First-principles data

| Compound | Symmetry | Case | Theory | Remark | Result | measured |
|---|---|---|---|---|---|---|
| Rb₂PtC₂ | #164 | (112̄0)-oriented surface | DFT (r2SCAN) | - | E_surf 0.37 J m⁻² | - |
| BaMg₃GeN₄ | #8 | - | r2SCANh, of the electrons alone, at long wavelengths | - | birefringence 0.042; index of refraction 2.296 | - |
| CuScAs₂O₇ | #5 | (001)-oriented surface | DFT (r2SCAN) | may be polar | E_surf 0.52 J m⁻² | - |
| RbAs | #19 | - | Boltzmann equation in r2SCAN+rVV10 | - | off-diagonal share of the lattice thermal conductivity at room temperature from r2SCAN Boltzmann transport 19.87 %; max-to-min anisotropy ratio of the phonon thermal conductivity at room temperature from r²SCAN BTE calculations 1.94; minimum principal component of κph(300 K) from the BTE at the r²SCAN level 0.42 W/mK; mean phonon Γ/ω at room temperature (r2SCAN BTE) 3.47 %; average κL at room temperature (BTE, r2SCAN) 0.57 W/mK | - |
| Zr₂RhAl₃ | #166 | - | DFT (r2SCAN) | - | D_calc 5.94 g/cm^3; energy relative to competing phases 7 meV atom⁻¹; cohesive energy 5.39 eV atom⁻¹; electronic DOS g(EF) 0.67 per eV per atom | - |
| hetaerolite (zinc manganite) | - | - | r2SCAN+U, with HSE06's ε∞ | - | static εr 10.7 | - |
| Si₃As₂O₉ | #176 | - | HSE06+D3 | - | formation energy -2.29 eV atom⁻¹ | - |
| Ho5Tl2Sb2 | Cmce | - | DFT (r2SCAN) | 4f moments left out; the magnetic order is undecided | magnetic moment 0.10 Bohr magnetons per atom | - |
| Si2Se | Cmce | temperature: 300, grain: 20 | Boltzmann equation in r2SCAN | - | mean phonon Γ/ω at room temperature (r2SCAN BTE) 0.78 %; off-diagonal share of the lattice thermal conductivity at room temperature from r2SCAN Boltzmann transport 1.16 % | - |
| BaZnSn₃ | #107 | - | Ziman's formula (on r2SCAN's electron-phonon coupling, with PBEsol's spin-orbit correction) | - | temperature coefficient of the phonon-limited resistivity at room temperature (r2SCAN, with any spin-orbit correction) 0.341 % per K | - |
| Zr3GeO8 | I-42m | - | hybrid DFT (HSE06) | - | computed direct band gap 5.92 eV | - |
| ThOSe (thorium oxyselenide) | #129 | - | DFT (r2SCAN) | - | bulk modulus B 125 GPa | - |
| rock-salt CdS | Fm-3m | - | r2SCAN+rVV10, harmonic | - | min. optical phonon freq. at Γ (DFT-r2SCAN, neg. if imag.) 149 1/cm; highest Γ-point phonon frequency without LO-TO splitting (r2SCAN) 149 1/cm; r2SCAN frequency of the softest cell-doubling mode (imaginary shown as negative) 58 1/cm; frequency of the leading phonon instability in r²SCAN (negative, 0 if no mode is unstable) 0 1/cm; upper limit of the r2SCAN phonon spectrum 283 1/cm; first moment of the normalized r2SCAN phonon density of states 147 1/cm | CdS (F-43m): highest zone-centre phonon 246 cm⁻¹ (film, 4.1 nm, 100 K, in situ resonant Raman) |
| Tc₃Ru | #221 | - | DFT (r2SCAN) | - | formation energy 0.04 eV atom⁻¹ | - |
| Li₂Ba₃Pb₅ | #127 | - | DFT (r2SCAN) | - | V/N 32.4 A^3/atom | - |
| AlSiO3 | P-31m | - | DD-RSH-CAM | - | computed band gap 8.77 eV | - |